compound; space group; case; experiment; method; remark; result
monoclinic Na5Sb5P6H2; Cm; [100]–[010] shear strain: +3%; -; HSE06@PBE; -; calculated lowest direct band-gap energy E_dir 1.204 eV
hexagonal H4NF; P63mc; -; -; PBE+D4; -; electron band mass 0.63 m₀
delafossite CuInO2; R-3m; -; -; PBEsol; -; min. optical phonon freq. at Γ (imag. as negative) 125.1 cm-1
trigonal Hf3SSe5; P3m1; at 4 GPa; -; PBE+D3(BJ); -; cell volume per atom 21.8 Å³ per atom
rhombohedral indium gallium phosphide (InGaP2); R-3m; -; -; PET-MAD-S 1.6 (machine-learned potential); -; cell volume per atom 18.7 Å³ per atom
PbGeAs2; -; sheet, on the lattice of PbSiAs2; -; PBE+D3(BJ); -; electronic density of states near the Fermi level (within about 0.2 eV) 0.182 states/eV per atom
orthorhombic Sr-La compound SrLa; Cmmm; -; -; LDA; -; cell volume per atom 39.1 Å³ per atom
monoclinic manganese vanadium fluoride (MnV3F14); C2/m; -; -; PBE+U; -; formation energy from the elements -3.02 eV/atom
LaGeAlTiO6; F-43m; -; -; PBE; -; calculated bandgap 2.51 eV
cubic Ag2O; -; -; band gap = 1.2 eV; WC; -; calculated bandgap 0.00 eV
δ-WN; P-6m2; -; a = 2.893, c = 2.826 Å (simple hexagonal, 298 K), density = 15940 kg/m³ (hexagonal); PBEsol; -; "unit-cell parameter a 2.844 Å; unit cell dimension c 2.873 Å; calculated density 16.33 g/cm³; average nearest-neighbor distance 2.182 Å"
monoclinic SiSn; Cm; (100)-plane biaxial strain: -2%; -; PBEsol; -; "largest Si–ligand distance in the first coordination shell 2.653 Å; (100) out-of-plane strain 1.122 %"
orthorhombic Sr-Hf-Pt-Ga compound SrHfPt2Ga2; Imm2; at 0.5 GPa; -; r2SCAN; -; electronic density of states near the Fermi level (within about 0.2 eV) 0.553 states/eV per atom
monoclinic lithium hafnium oxide (Li6Hf2O7); C2/c; uniaxial strain ∥ [100]: +2.4%, transverse dimensions constant; -; PBE; -; "direction-averaged hole mass mh (harmonic mean) 1.259 m₀; strain energy 3.575 meV atom⁻¹; applied uniaxial stress (σ > 0 for tension) 4.910 GPa"
monoclinic SnGeTi4O12; C2; -; -; SevenNet-0 (machine-learned potential); -; formation energy from the elements -2.54 eV/atom
Ge4SSe3; Pm; -; -; rev-vdW-DF2; -; electron band mass 0.25 m₀
hexagonal In; P6/mmm; -; "In (A6, I4/mmm): shear modulus = 3.68 GPa; In (I4/mmm): Young's modulus = 11 GPa (293 K), Poisson's ratio = 0.45 (polycrystal, ultrasonic pulse-echo)"; PET-MAD-S 1.6 (machine-learned potential); -; "GH 6.34 GPa; VRH-averaged elastic modulus E 18.03 GPa; VRH Poisson's ratio 0.421"
Fe7Ni; Im-3m; -0.8% biaxial strain in the (111) plane; -; EAM (force field); -; "strain energy 2.024 meV atom⁻¹; mean in-plane stress σ∥ (positive = tensile) -3.584 GPa"
InGa3O6; Cm; -2% biaxial strain in the (010) plane; -; PBE; -; "largest Ga–ligand distance in the first coordination shell 2.139 Å; (010) out-of-plane strain 1.309 %"
hexagonal vanadium tantalum selenide (VTaSe4); P-6m2; -; -; r2SCAN; -; net spin moment 0.16 Bohr magnetons per atom
cubic Li-Rh-In compound LiRhIn2; Fm-3m; -; -; PET-MAD-S 1.6 (machine-learned potential); -; formation energy from the elements -0.51 eV/atom
Ge2S2TeSe; -; atomically thin sheet; -; LDA; -; electronic density of states near the Fermi level (within about 0.2 eV) 0.315 states/eV per atom
zinc-blende GaSb; F-43m; -; density = 5.61 g/cm³ (300 K), a = 6.1 Å (zincblende, 298 K); PBE; -; "calculated density 5.298 g/cm³; average nearest-neighbor distance 2.691 Å; unit-cell parameter a 6.215 Å; avg. NN distance at the Ga site (4 neighbors) 2.691 Å"
rhombohedral PbSb2O6; R-3m; at 1.5 GPa; -; r2SCAN; -; direction-averaged hole mass mh (harmonic mean) 4.442 m₀
xenotime-type LuPO4; -; -; formation enthalpy = -1956 kJ/mol, or -3.378 eV/atom (powder, 298.15 K, oxide-melt solution calorimetry); MACE-MPA-0+D3(BJ) (machine-learned potential); -; formation energy from the elements -3.31 eV/atom
tetragonal Ca4SeTe3; P-4m2; -; -; WC; -; electron band mass 0.27 m₀
rhombohedral aluminum indium nitride (AlInN2); R-3m; -; Al0.5In0.5N (alloy, wurtzite, P63mc): optical gap = 2.56 eV (film, sputtered on sapphire, degenerate n-type 10^20-10^21 cm-3, Burstein-Moss shifted); SCAN; -; calculated bandgap 2.42 eV
rhombohedral titanium bismuth lanthanum oxide (TiBiLa2O6); R3; -; -; CHGNet 0.3.0 (machine-learned potential); without LO-TO splitting; top zone-centre optical mode 448 cm-1
GaS; P63/mmc; -; -; r2SCAN+D3(BJ)-ATM; -; "electronic density of states near the Fermi level (within about 0.2 eV) 0.268 states/eV per atom; average vF 8.722 10⁵ m/s; GH 48.54 GPa; VRH-averaged elastic modulus E 119.9 GPa; total energy with respect to the R-3m structure 373.2 meV atom⁻¹"
cubic Cu-Cd compound CuCd; Fd-3m; -; -; PBEsol; -; min. optical phonon freq. at Γ (imag. as negative) 106.1 cm-1
tetragonal perovskite HfSrO3; -; -; HfSrO3 (cubic perovskite, Pm-3m): band gap = 6.1 eV; HSE06@PBE; -; calculated bandgap 5.94 eV
orthorhombic Mn-Fe-Pd-Ni compound MnFePd3Ni3; Pmm2; +0.8% uniaxial deformation along [001]; -; PBEsol; -; "largest Pd–ligand distance in the first coordination shell 2.664 Å; avg. transverse strain εT -0.300 %"